| formula | symmetry | system | functional | remark | result | expt. |
|---|---|---|---|---|---|---|
| rhombohedral IrNiSi4 | R-3m, no. 166 | +1.6% strain along [0001], no Poisson relaxation | r2SCAN meta-GGA | - | mean distance to the nearest neighbour 2.379 Å; shortest distance from Si to its first shell of neighbours 2.353 Å; longest distance from Si to its first shell of neighbours 2.756 Å | - |
| rhombohedral LaAlO3 | - | - | SCAN | - | onset of strong absorption (10 per μm) 5.462 eV; reflectance at 589 nm 12.71 %; refractive index at 589 nm 2.108; extinction coefficient at 589 nm 0.000; refractive index at 193 nm 2.583; extinction coefficient at 193 nm 1.009 | refractive index = 2 (single crystal, at 611 nm) |
| monoclinic C12H6Se6 | C2/c, no. 15 | pressurized to 8 GPa | rVV10 | - | volume 11.6 Å³/atom | C12H6Se6 (C2/c) at ambient pressure: volume = 16.01 Å³/atom (295 K, diffraction) |
| trigonal CV2 | P-3m1, no. 164 | [0001] axis strained uniaxially by -2.4% | GFN1-xTB (tight binding) | - | volume 10.7 Å³/atom | unstrained CV2 (Pbcn): volume = 10.99 Å³/atom (diffraction) |
| orthorhombic AuCo2Sn2 | Pmma, no. 51 | - | DFT-LDA | - | magnetic moment 0.03 μB/atom | - |
| triclinic Se2S | P1, no. 1 | ε_biax = -1.2% in the (001) plane | TASK | - | electron effective mass 0.56 m_e | - |
| monoclinic C2H10N2OSe3W | P21/c, no. 14 | - | DFT-LDA | - | electron effective mass 2.32 m_e | - |
| monoclinic VSnS3Se | Pm, no. 6 | - | DFT-LDA | - | magnetic moment 0.12 μB/atom | - |
| tetragonal MnIrPt6 | I4/mmm, no. 139 | (001) in-plane biaxial strain of +2.4%, no out-of-plane cell relaxation | DFT (PBEsol) | - | calculated band gap 0.00 eV | - |
| hexagonal YB2 | P6/mmm, no. 191 | constrained to the NpB2 lattice | DFT-LDA | - | density of states within about 0.4 eV of the Fermi level 0.494 states/eV per atom | - |
| orthorhombic Sn6SiGe3 | Imm2, no. 44 | pressurized to 2 GPa | r2SCAN meta-GGA | - | lattice constant a 4.302 Å; lattice constant b 4.333 Å; lattice constant c 30.79 Å; density 5.545 g/cm³; mean distance to the nearest neighbour 2.604 Å; shortest distance from Si to its first shell of neighbours 2.492 Å | - |
| orthorhombic Cu2Ni | Cmcm, no. 63 | - | r2SCAN meta-GGA | - | bulk modulus 185 GPa | - |
| triclinic C8H8OS2 | P-1, no. 2 | ε_biax = +1.5% in the (001) plane | TASK | doubtful | hole mass (harmonic mean over directions) 5.625 m_e | - |
| rhombohedral YAl3B4O12 | R32, no. 155 | pressurized to 16 GPa | DFT (PBEsol) | - | volume 8.4 Å³/atom | YAl3B4O12 (R32) at ambient pressure: volume = 9.02 Å³/atom (diffraction) |
| orthorhombic TaMoN2 | Pmma, no. 51 | - | HSEsol+SOC | - | volume 10.0 Å³/atom | - |
| BiSc3O6 | R-3 | - | rSCAN | - | hole mass (harmonic mean over directions) 2.275 m_e | - |